Calculated properties

Q: What does r²SCAN give for In4Al2N3P3 [P3m1] (on the lattice of In4Al2N3As3)?
A: The mean distance to the closest neighbouring atom is 2.230 Å and the average nearest-neighbor distance at the 4-coordinate P site is 2.469 Å.

Q: What does r²SCAN give for monoclinic In2AlPAs2 [No. 6]?
A: The unit cell dimension a is 7.211 Å, the cell parameter along the b axis is 4.166 Å, the lattice constant c is 10.23 Å, the mass per unit volume is 4.729 g/cc, the mean distance to the closest neighbouring atom is 2.502 Å and the lattice parameter β (conventional cell) is 90.04 °.

Task: estimate the GGA-PBEsol result for hexagonal titanium nitride (TiN) [No. 187].
Answer: E_form -1.60 eV/atom
Measurements on TiN (NaCl type, Fm-3m) find a formation enthalpy of -336 kJ/mol, or -1.74 eV/atom (298 K).

Q: What does HSE give for tetragonal SrPbW2S8 [No. 82] (remark: doubtful)?
A: The m_h* (harmonic average over directions) is 0.900 m0.

Q: What does GGA-PBEsol give for cubic Nb4Mn4Ni4GaSi3 [No. 215] (remark: doubtful)?
A: The net spin moment is 0.20 μB per atom.

Task: estimate the DFT-LDA result for orthorhombic Fe5Pt4Ni [No. 47].
Answer: DOS within ~0.2 eV of E_F 0.720 states/eV per atom, spin polarization P close to the Fermi level -24.35 %, G_VRH 114.4 GPa, E_Hill 297.9 GPa, maximum spin magnetic moment on a single atom 2.752 μ_B and orbital moment m_orb of the most strongly magnetic element 0.068 μ_B

Q: What does GGA-PBEsol give for Y2SnN [P63/mmc]?
A: The c33 is 196.4 GPa, the c44 is 64.58 GPa, the Poisson's ratio (Voigt–Reuss–Hill average) is 0.239, the polycrystalline longitudinal sound velocity is 5.394 km s⁻¹, the speed of sound (shear waves, polycrystal) is 3.159 km s⁻¹ and the Debye temperature (elastic) is 382.9 K.

Task: estimate the GGA-PBEsol result for trigonal silicon carbide (SiC) [No. 156] (+1% uniaxial strain along [1-100]).
Answer: atomic volume 10.4 Å³/atom
As measured, unstrained SiC (24-layer polytype, R3m) has a volume of 10.37 Å³/atom (diffraction).

Q: What does r²SCAN give for tetragonal MgTaCo4Ga2 [No. 123] (+1.5% uniaxial strain along [110])?
A: The DOS within ~0.2 eV of E_F is 0.482 states/eV per atom, the spin polarization P close to the Fermi level is 45.01 %, the maximum spin magnetic moment on a single atom is 0.557 μ_B, the strain energy is 1.332 meV/atom and the longitudinal stress in uniaxial tension (+) or compression (−) is 2.232 GPa.

Task: estimate the GGA-PBEsol result for monoclinic Hg3Cu7 [No. 12] (+3% uniaxial strain along [001]).
Answer: atomic volume 14.2 Å³/atom

Q: What does optB88-vdW give for a two-dimensional (2D) nanosheet of ReMoTe4?
A: The calculated bandgap energy is 0.00 eV.

Task: estimate the HSE result for orthorhombic Al8N2P4SbAs [No. 42].
Answer: calculated bandgap energy 0.83 eV

Task: estimate the SevenNet-l3i5 (machine-learned potential) result for hexagonal Ni2Te [No. 194].
Answer: E_form 0.05 eV/atom

Q: What does r²SCAN give for hexagonal Sr2Ag2PSb [No. 187] (at 2 GPa)?
A: The unit cell dimension a is 4.580 Å, the lattice constant c is 8.293 Å, the mass per unit volume is 5.994 g/cc, the mean distance to the closest neighbouring atom is 2.862 Å, the minimum first-shell distance around P is 2.644 Å and the d_max from P to its first coordination shell is 2.644 Å.

Task: estimate the GGA-PBEsol result for cubic VNi [No. 221].
Answer: net spin moment 0.57 μB per atom

Task: estimate the optB88-vdW result for hexagonal manganese (Mn) [No. 194].
Answer: DOS within ~0.2 eV of E_F 1.346 states/eV per atom